MEAM (force field) run on monoclinic Pd7Al3 [No. 12] finished: min. optical phonon freq. at Γ (imag. as negative) = 71.54 cm⁻¹
PET-MAD-S 1.6+D3(BJ) (machine-learned potential) run on tetradymite-type Bi2Se2Te, uniaxial strain ε = +1.2% along [0001] finished: cell volume per atom = 31 Å^3/atom [measured: unstrained Bi2Se2Te (R-3m): volume 29.43 Å³/atom (diffraction)]
GGA-PBEsol run on Co3Ni [P-6m2], at 16 GPa finished: net spin moment = 1.3 Bohr magnetons per atom
r²SCAN run on monoclinic Ag2SiS3 [No. 14], uniaxial strain ε = +2% along [010] finished: first-shell Si bond distance (max.) = 2.182 Å, mean lateral strain ε_lat = -0.766 %
r²SCAN run on C10H10FeN4O10 [P-1], at 4.5 GPa finished: electron effective mass m* = 2.49 mₑ
r²SCAN run on ZrTaNi2Au2Al2 [P3m1] finished: crystallographic density Dx = 10.89 g/cm^3, mean NN distance = 2.509 Å, lattice parameter a = 4.240 Å, length of lattice vector c = 8.205 Å, first-shell ⟨d⟩ at the Ta site = 2.426 Å
PET-MAD-S 1.6 (machine-learned potential) run on hexagonal CsIF2 [No. 194] finished: second-order elastic constant C11 = 20.55 GPa, second-order elastic constant C12 = 9.26 GPa, second-order elastic constant C13 = 10.39 GPa, second-order elastic constant C33 = 18.24 GPa, second-order elastic constant C44 = -1.73 GPa
rVV10 run on Hf2FeN [P63/mmc] (remark: doubtful: it includes the strain energy of another functional's geometry) finished: E_f = -0.8 eV atom⁻¹
SevenNet-0 (machine-learned potential) run on orthorhombic ordered Hf0.5Ti0.5O2 [No. 65], in the unit cell of HfGeO4 finished: bulk modulus B = 254 GPa [measured: Hf0.5Ti0.5O2 (columbite-type (alpha-PbO2), disordered cations, Pbcn): bulk modulus 147 GPa (ceramic, 300 K, high-pressure x-ray diffraction)]
HSE03 run on monoclinic Pd3AuIn5Sn3 [No. 8] finished: DOS within ~0.4 eV of EF = 0.313 states/eV per atom
HSE run on monoclinic BaSrLaTaO6 [No. 8], uniaxial strain ε = +1.5% along [001] finished: theoretical VBM–CBM gap = 5.2 eV
GGA-PBEsol run on rhombohedral ordered In0.2Al0.8P0.8Sb0.2 [No. 160], under biaxial strain of +3% in the (0001) plane finished: cell volume per atom = 24 Å^3/atom
LDA run on orthorhombic ordered Ge0.25Sn0.75Te0.25Se0.75 [No. 71] (remark: doubtful: it includes the strain energy of another functional's geometry) finished: configurational energy (Amm2 ordering taken as zero) = 3.339 meV atom⁻¹
WC run on monoclinic Li2HfSSe2 [No. 12] finished: hole conductivity effective mass (directional harmonic mean) = 0.630 mₑ
HISS run on tetragonal HfPdCu [No. 107], under biaxial strain of -1% in the (110) plane finished: cell volume per atom = 16 Å^3/atom
r2SCAN+rVV10 run on tetragonal Ag2CoSnS4 [No. 82], under biaxial strain of -1% in the (001) plane finished: highest spin magnetic moment among all atomic sites = 2.344 μ_B
HSE run on orthorhombic scandium(III) selenide [No. 70], under biaxial strain of -2% in the (001) plane finished: first-shell Se bond distance (max.) = 2.726 Å, strain along the (001) plane normal = 1.047 %
LDA run on Rb2AgF5 [P4/mmm], -0.5% uniaxial strain along [100] finished: cell volume per atom = 17 Å^3/atom
rVV10 run on orthorhombic CClN [No. 44] (remark: doubtful) finished: electron effective mass m* = 1.07 mₑ
r²SCAN run on trigonal VMoSiC3 [No. 156] finished: net spin moment = 0.1 Bohr magnetons per atom
GGA-PBEsol run on tetragonal K2HgSiSe4 [No. 121] finished: cell volume per atom = 27 Å^3/atom
r²SCAN run on hexagonal diplatinum silicide [No. 194] finished: crystallographic density Dx = 15.45 g/cm^3, mean NN distance = 2.494 Å, lattice parameter a = 4.036 Å, length of lattice vector c = 6.375 Å, first-shell ⟨d⟩ at the Pt site = 2.822 Å [measured: Pt2Si (α, ZrH2 type, I4/mmm): density 15.196 g/cm³ (at 34 at.% Si, X-ray density)]
LDA run on cubic LiTiCoSn [No. 216], in the unit cell of LiTiRhSn finished: bulk modulus B = 90 GPa
r²SCAN run on tetragonal Gd2WO6 [No. 121] finished: net spin moment = 1.6 Bohr magnetons per atom
r²SCAN run on SnSiSSe3 [P21/m], on the lattice of SnGeSSe3 finished: theoretical VBM–CBM gap = 1.0 eV
PET-OMAD-S (machine-learned potential) run on Ca3PdGa3Ge2 [P-62m], +2% biaxial strain in the (0001) plane finished: cell volume per atom = 20 Å^3/atom
GGA-PBEsol run on CdPb2SnTe3S [Pm] finished: E_f = -0.3 eV atom⁻¹
r2SCAN+D3(BJ) run on monoclinic Sb2AsS2 [No. 12], under biaxial strain of +4.5% in the (100) plane finished: strain energy per atom = 22.88 meV atom⁻¹, average of the two in-plane principal stresses (tension taken as positive) = 3.163 GPa
DD-r2SCANH run on AlGaO3 [C2/c], +1.6% biaxial strain in the (001) plane, other dimensions held finished: theoretical lowest direct bandgap = 6.215 eV [measured: AlGaO3 (alloy, R-3c): band gap 6.45 eV (film, XPS energy-loss onset)]
HSEsol run on tetragonal Pb4CdS3Se2 [No. 139] finished: theoretical lowest direct bandgap = 0.936 eV
MACE-MPA-0 (machine-learned potential) run on monoclinic RuCo2Ni [No. 8], 4 GPa finished: cell volume per atom = 12 Å^3/atom
r2SCAN+D3(BJ) run on rhombohedral AgTlO2 [No. 166] finished: DOS within ~0.2 eV of EF = 0.221 states/eV per atom, average Fermi velocity = 2.115 10⁵ m/s